Calculated properties

orthorhombic Cd4PbSe5(100) slab (space group Imm2, #44), 8.9 Å film | optB88-vdW | ionization potential 5.3 eV
orthorhombic BrGe2P (space group Pmn21, #31), two-dimensional structure, 1 layer | LDA | ionization potential 5.5 eV
monoclinic AgBr3Li2(010) slab (space group C2/m, #12), 12.0 Å film | PBE+D3 | ionization potential 5.9 eV
GaS, sheet | LDA | ionization potential 6.3 eV
alpha-Sn(311) slab (space group Fd-3m, #227), 11.8 Å film, hydrogen-capped | PW91 | ionization potential 4.7 eV
rhombohedral BiTe2Tl(10-10) slab (space group R-3m, #166), 6.6 Å film | HSE03 (remark: doubtful: the step to a band edge, which was taken from another method's bands, may not hold here) | ionization potential 4.6 eV
HgP4 (space group P21/c), (010) surface, 10.4 Å film | r²SCAN | ionization potential 5.1 eV
trigonal GeSi4Sn(11-20) slab (space group P3m1, #156), 4.0 Å film, hydrogen-capped | HSE06@PBE | ionization potential 5.4 eV
rhombohedral CuIInP(11-20) slab (space group R3m, #160), 10.3 Å film | PBE | ionization potential 4.9 eV
24H-CdI2, two-dimensional structure, 4 layers | optB88-vdW | ionization potential 6.5 eV
Bi3SbTe6 (space group Cm), sheet, 1 layer | PBE+D3 | ionization potential 5.2 eV
rhombohedral MoS2, two-dimensional structure, 3 layers | r²SCAN (remark: doubtful) | ionization potential 5.3 eV [expt.: MoS2 (2H monolayer, P63/mmc): ionisation energy = 6.02 eV (monolayer, UPS)]